Simulation summary

r²SCAN predicts that the (110) surface of LaCo3Si2 in Imma (no spin) has a work function φ of 3.88 eV.
r2SCAN+rVV10 predicts that Sc5Te2 in Cmcm has an elongation of the Wulff shape of 1.1, a flatness of the Wulff construction of 1.05, a surface area fraction of the dominant form on the equilibrium crystal shape of 36 %, an average surface energy of the equilibrium crystal shape of 1.10 J/m^2, an E_form (5 nm NP) of -0.575 eV/atom and a degree of sphericity of the equilibrium crystal habit of 0.95.
r²SCAN predicts that the (101) face of kesterite Cu₂BeSnS₄ has a surface energy per unit area of 0.53 J/m^2.
HSE06 predicts that PrO(NO₃) in Pcca (remark: 4f levels left out) has a computed Eg of 4.51 eV.
DD-RSH-CAM gives the calcium beryllium nitride Ca₂BeN₂ in I4/mmm a computed Eg of 2.49 eV.
r2SCAN+rVV10 gives the (121) face of Sr₃Ge₂O₇ in P2₁/m (remark: perhaps lowered by a distortion) a surface energy per unit area of 0.68 J/m^2.
r²SCAN predicts that Hf2AuAl3 in P63/mmc (no spin) has a ρ of 10.24 g/cm3, a cohesion energy of 5.08 eV/atom and a DOS at EF of 0.701 per eV per atom.
r2SCAN+rVV10 gives Y₂BC₂ in I4/mmm a formation energy from the elements of -0.61 eV/atom.
RPBE predicts that the (010) face of M'-fergusonite holmium orthotantalate has a RPBE-calculated hydrogen adsorption energy ΔE_H* of 1.70 eV.
HSE06 gives GaTaO4 in Pnc2 a computed Eg^dir of 5.23 eV.
r²SCAN predicts that MnFe6Si in Cmmm has a shear modulus of elasticity of 70 GPa and an elastic modulus of 183 GPa.
r²SCAN predicts that the (111) face of strontium copper gold phosphide Sr₁₇Cu₁₈AuP₁₈ in C2 has a surface energy per unit area of 0.90 J/m^2.
r2SCAN+rVV10 predicts that ordered CsSe₀.₅S₀.₅ in P2₁/c has a formation energy from the elements of -1.13 eV/atom.
GGA-PBEsol predicts that the (111) face of praseodymium nickel silicide PrNiSi₂ in Cmcm (no spin) has a surface energy per unit area of 1.60 J/m^2.
RPBE predicts that the (001) face of barium copper oxide BaCu₃O₄ in Cmmm (slab: large) (remark: relaxed again to a volume 9% larger than its try's) has a *OH adsorption energy ΔE from RPBE of -0.06 eV, a *OOH adsorption energy ΔE from RPBE of 3.20 eV and an OH adsorption energy minus OOH adsorption energy using the RPBE functional of -3.259 eV.
HSE06 gives Cs₂RbSbCl₆ in Fm3̄m a computed Eg^dir of 4.16 eV and a computed E_gap with SO coupling of 3.98 eV.
r2SCAN+rVV10 predicts that Ho₂Mn₂O₇ pyrochlore (remark: 4f moments left out; the magnetic order is undecided) has a magnetic moment per atom of 0.55 Bohr magnetons per atom. Measurements on it find a saturation moment per atom of 1.127 μB (powder, SQUID saturation magnetisation at 5 K).
r²SCAN gives the (011̄8) face of hafnium niobium carbide HfNb₃C₄ in R3̄m a r2SCAN molecular adsorption energy of NH₃ of -0.95 eV.
r²SCAN predicts that the calcium copper phosphide CaCu₄P₂ in P4₂/mnm has an average volume per atom of 14.2 Å^3/atom.
r²SCAN predicts that the (112̄0) face of intermetallic Zr₃Ru₄In in R3̄m has a H₂O adsorption energy (r2SCAN) of -0.87 eV, a NH₃ adsorption energy (r2SCAN) of -1.06 eV and an adsorption energy of H₂O relative to that of NH₃ at the r²SCAN level of 0.195 eV.
r²SCAN predicts that the (2-1-11) surface of MoGaGe in P3212 has a work function φ of 4.52 eV.
r²SCAN gives intermetallic Mn₅Al₆ in Immm a ρ of 4.65 g/cm3, a ΔE vs. competing phases of 54 meV atom⁻¹, a cohesion energy of 3.68 eV/atom and a DOS at EF of 0.35 per eV per atom.
GGA-PBEsol predicts that the (202̄1) face of iridium antimonide IrSb in P6₃/mmc has a work function φ of 4.58 eV.
r²SCAN predicts that the (112̄1) face of klockmannite cupric selenide (remark: perhaps lowered by a distortion) has a surface energy per unit area of 0.39 J/m^2.